DFT results

Calculations on Ir5B4 in P63/mmc (+3% biaxial strain in the (0001) plane, other dimensions held) with GGA-PBEsol yield a density of states within about 0.4 eV of the Fermi level of 0.435 states/eV per atom and a mean in-plane stress, positive in tension of 19.17 GPa.
Calculations on the Ru-Al compound Ru2Al9 in P2_1/c with GGA-PBE yield a density of states within about 0.4 eV of the Fermi level of 0.377 states/eV per atom.
With GGA-PBEsol, we obtain for Ta2N2PF in Pc a density of states within about 0.4 eV of the Fermi level of 0.290 states/eV per atom.
Calculations on Pb7C4Ge3 in R3m (P = 3 GPa) with GGA-PBE yield a density of states within about 0.4 eV of the Fermi level of 0.377 states/eV per atom.
Calculations on NbCrP in Pnma with LAK yield a density of states within about 0.4 eV of the Fermi level of 0.410 states/eV per atom, a spin polarisation near the Fermi level of 0.33 % and a largest spin moment on one atom of 2.182 μB.
Calculations on niobium tungsten molybdenum sulfide (NbWMo2S8) in Imm2 ((010) biaxial strain, ε = +1%) with r2SCAN+D3(BJ) yield a density of states within about 0.4 eV of the Fermi level of 0.208 states/eV per atom, an energy relative to the unstrained cell of 3.177 meV/atom and a mean in-plane stress, positive in tension of 2.737 GPa.
With WC, we obtain for the Cs-Ga compound CsGa7 in R-3m (under uniaxial strain of +2% in the [0001] direction) a density of states within about 0.4 eV of the Fermi level of 0.210 states/eV per atom.
Calculations on Ti4Ni4GeSi3 in Pm (+6.75% [010]/[001] shear strain) with r²SCAN yield a density of states within about 0.4 eV of the Fermi level of 0.483 states/eV per atom, an energy relative to the unstrained cell of 21.86 meV/atom and a shear stress of 7.875 GPa.
Calculations on Zr8CN7 in C2/m (+3.6% uniaxial strain along [100], other dimensions held) with optB88-vdW yield a density of states within about 0.4 eV of the Fermi level of 0.317 states/eV per atom.
With GGA-PBEsol, we obtain for the Ga-Sn compound GaSn2 in P2 (remark: doubtful) a density of states within about 0.4 eV of the Fermi level of 0.456 states/eV per atom.
In experiments on LaMnSi (P4/nmm), the ordered moment is 3.27 μB (powder, for Mn, 1.4 K, neutron diffraction). With GGA-PBEsol, we obtain for lanthanum manganese silicide (LaMnSi) in P4/nmm (opposite spins on successive (100) layers) a density of states within about 0.4 eV of the Fermi level of 1.006 states/eV per atom, a largest spin moment on one atom of 2.438 μB and an energy relative to the ferromagnetic start of 39.85 meV per Mn atom.
Calculations on platinum palladium silicide (Pt5Pd3Si8) in Pm (P = 1.5 GPa) with GGA-PBEsol yield a density of states within about 0.4 eV of the Fermi level of 0.252 states/eV per atom.
Calculations on hafnium tungsten molybdenum nitride (Hf2WMo3N6) in P3m1 (P = 3 GPa) with r²SCAN yield a density of states within about 0.4 eV of the Fermi level of 0.381 states/eV per atom.
Calculations on the Mo-Ru-Al compound Mo3Ru3Al5 in Cm ((001) biaxial strain, ε = +1.2%) with GGA-PBE yield a density of states within about 0.4 eV of the Fermi level of 0.748 states/eV per atom.
Calculations on MgCo6Si6 in P6/mmm (on the lattice of MgCo6Ge6) with SCAN yield a density of states within about 0.4 eV of the Fermi level of 0.461 states/eV per atom.
With GGA-PBEsol, we obtain for titanium germanide (Ti2Ge) in Fd-3m a density of states within about 0.4 eV of the Fermi level of 0.967 states/eV per atom.